KNi(SO4)F (Pna21): theory against experiment

### Volume
| source | value | notes |
|---|---|---|
| expt. | 13.74 Å³/atom | 295 K, diffraction |
| r2SCAN+U | 13.8 Å³/atom | calculated |